When unstrained CdTe (F-43m) is measured, the hole mass is 0.72 mₑ (of the heavy hole). With DFT (PBE), we obtain for zinc-blende CdTe (-3% uniaxial strain along [111]) a mh* (harmonic average over directions) of 0.181 m_0.
With DFT (PBE), we obtain for sphalerite ZnTe (+1.5% biaxial strain in the (001) plane) an energy difference ΔE with respect to the unstrained lattice of 2.309 meV atom⁻¹ and an average of the two in-plane principal stresses (tension taken as positive) of 0.869 GPa.